Simulation summary

At the r2SCAN-L level, monoclinic GeHfP4Sn2 [Cm] shows a formation energy of -0.1 eV per atom.

At the rMS-RPBEl level, tetragonal AlCrMn [P4/nmm] shows a formation energy of -0.1 eV per atom.

According to HSE06, tetragonal AuIn4Pd [P4/mmm] has a formation energy of -0.4 eV per atom.

According to PET-OMat-S (machine-learned potential), tetragonal PtTa4 [I4/m] has a formation energy of -0.3 eV per atom.

At the PBEsol level, triclinic AuBaO4 [P-1] (remark: doubtful: it relaxed to a cell whose proportions differ from the given one's by over 8%) shows a formation energy of -1.1 eV per atom.

At the MS2 level, orthorhombic Cu3Se2TaTe2 [Cmm2] (remark: doubtful: it includes the strain energy of another functional's geometry) shows a formation energy of -0.3 eV per atom.

According to RPA@r2SCAN, tetragonal Cu3Sn [I4/mmm] has a formation energy of 0.0 eV per atom. In the lab, Cu3Sn (ε) shows a formation enthalpy of -33 kJ/mol, or -0.085 eV/atom (298 K).

At the r2SCAN+SOC level, SrGa2Al4 [Cmmm] shows a formation energy of -0.2 eV per atom.

According to MS2, trigonal Cu2P2PbSr [P-3m1] (remark: doubtful: it includes the strain energy of another functional's geometry) has a formation energy of -0.4 eV per atom.

According to PBEsol, orthorhombic AsCdP [I212121] has a formation energy of -0.1 eV per atom.

According to MACE-MPA-0 (machine-learned potential), rhombohedral K2O8PbS2 [R-3m] has a formation energy of -1.9 eV per atom.

According to MACE-MPA-0 (machine-learned potential), tetragonal NNi2Si2Sr [I4/mmm] has a formation energy of -0.8 eV per atom.

At the AM05 level, orthorhombic Au2Se3Si [Imm2] (remark: doubtful: it includes the strain energy of another functional's geometry) shows a formation energy of -0.1 eV per atom.

At the SCAN level, tetragonal AgTi2 [I4/mmm] shows a formation energy of -0.1 eV per atom. Measurements on AgTi2 (I4/mmm) find a formation enthalpy of -0.02384 eV/atom (powder, direct synthesis calorimetry).

According to HSE06, Pt3Ge2 [P-3m1] has a formation energy of -0.4 eV per atom.

At the PBEsol level, CaLaPrZn [I4/mmm] shows a formation energy of 0.0 eV per atom.